crystal	space group	case	functional	remark	result	lab value
GaO3Sc	#161	+1.6% strain along [11-20], no Poisson relaxation	PET-OMAD-S (machine-learned potential)	-	strain energy 2.628 meV/atom; uniaxial normal stress (compression negative) 4.907 GPa	-
Al2AsGaN4	#6	-	LDA	-	ΔH_f -0.8 eV per atom	-
Ag2GeMgS4	#39	-	MACE-MPA-0+D3(BJ) (machine-learned potential)	-	ΔH_f -0.6 eV per atom	-
LaNaO6Pb2	#123	-	MACE-MPA-0 (machine-learned potential)	-	cell volume per atom 15 Å³ per atom	-
Zn2Cl3Br	P-6m2	-	PBE	doubtful	one-third of the trace of the high-frequency dielectric tensor 4.009	-
Cs4TiSnCl12	P4/mmm	-	PBEsol	-	ΔH_f -1.8 eV per atom	-
Si9Sn5	#44	-	MACE-MPA-0 (machine-learned potential)	-	ΔH_f 0.1 eV per atom	-
Al2AsInP2	#119	fixed InGa2P2As cell	PET-OMat-S (machine-learned potential)	-	second-order elastic constant C44 49.52 GPa	-
NRu4	#221	-	PBEsol	-	lowest ω_opt(Γ) (< 0 if imaginary) -164.2 cm-1	-
Ge2HfO6Sn	#123	-	MACE-MPA-0 (machine-learned potential)	without LO-TO splitting	top zone-centre optical mode 805 cm-1	-
CCd2Na4S2	#123	-	PBE	-	mean density of states in a window of roughly ±0.2 eV centred on E_F 0.400 states/eV per atom	-
rhombohedral AlLaO3	-	+1% biaxial strain parallel to (11-20)	PBEsol	-	calculated band gap 3.5 eV	unstrained AlLaO3 (R-3c): band gap 5.6 eV (single crystal, optical measurement)
Ca2O4Sn	#55	-	PBE+D3	-	cell volume per atom 13 Å³ per atom	volume 13.02 Å³/atom (diffraction)
W2Nb2C3	I4/mmm	-	PET-OMat-S (machine-learned potential)	-	G_VRH 158.8 GPa; Hill Young's modulus E_H 401.9 GPa; second-order elastic constant C11 596.3 GPa; second-order elastic constant C12 150.4 GPa; second-order elastic constant C13 128.1 GPa; second-order elastic constant C33 566.0 GPa	-
Bi2MgZr	#166	-	PBEsol	-	mean density of states in a window of roughly ±0.2 eV centred on E_F 0.432 states/eV per atom; average band velocity magnitude at E_F 4.909 10⁵ m/s	-
CdMg6O8Zn	#65	-	LDA	without LO-TO splitting	top zone-centre optical mode 626 cm-1	-
AlAs6Ga3In2	#1	+1.2% biaxial strain parallel to (001)	PBEsol	doubtful: it relaxed to a cell whose proportions differ from the given one's by over 8%	calculated band gap 0.1 eV	-
CrN3NbZr	#107	-	PBE	doubtful: differences from other cells or methods may come from unequal k-meshes, smearings or other settings	largest local magnetic moment (spin contribution) 2.175 Bohr magnetons	-
H2Li2OSe	#6	-	LDA	-	ΔH_f -1.2 eV per atom	-
AgLiMg2	#225	uniaxially strained by +1.5% along [111]	PW91	-	calculated band gap 0.0 eV	-
MgSe2	#139	-	LDA	-	mean density of states in a window of roughly ±0.2 eV centred on E_F 0.463 states/eV per atom; average band velocity magnitude at E_F 4.300 10⁵ m/s	-
ordered Zr0.5Ti0.5O2	#65	applied [100]–[001] shear of +0.75%	rigid-ion Morse (force field)	-	strain energy 0.416 meV/atom; shear stress 1.533 GPa	-
Ge3N4	#220	-	PBEsol	doubtful	relative energy E_rel (reference: Fd-3m structure) -9.32 meV/atom	-
K3RbSeTe4	#160	-	PBE	-	unit-cell parameter a 10.39 Å; cell parameter along the c axis 12.53 Å; volumetric mass density 3.366 g/cm3; average nearest-neighbor distance 3.085 Å	-
ordered AlP0.75As0.25	#38	-	LDA	-	cell volume per atom 21 Å³ per atom	-
La3GaBr3	Pm-3m	-	PBE	-	mean density of states in a window of roughly ±0.2 eV centred on E_F 0.308 states/eV per atom	-
N8Sn3Zr3	#146	-	WC	doubtful: it includes the strain energy of another functional's geometry	ΔH_f -0.6 eV per atom	-
CuNd2O4	#139	+0.75% biaxial strain parallel to (001)	HSE06	-	calculated band gap 0.0 eV	-
Y2O2Te	I4/mmm	+2% biaxial strain in the (001) plane	PBEsol	-	electron band mass 1.74 m0	-
HfNbNi2	#123	external pressure of 3 GPa	LDA	-	N(E_F) 1.023 states/eV per atom	-
Cu2NiSn	#187	-	LDA	-	mean density of states in a window of roughly ±0.2 eV centred on E_F 0.571 states/eV per atom; average band velocity magnitude at E_F 5.896 10⁵ m/s	-
ordered In0.25Ga0.75Se	#156	-	PET-OMAD-S (machine-learned potential)	doubtful: it includes the strain energy of another functional's geometry	ΔH_f -0.5 eV per atom	-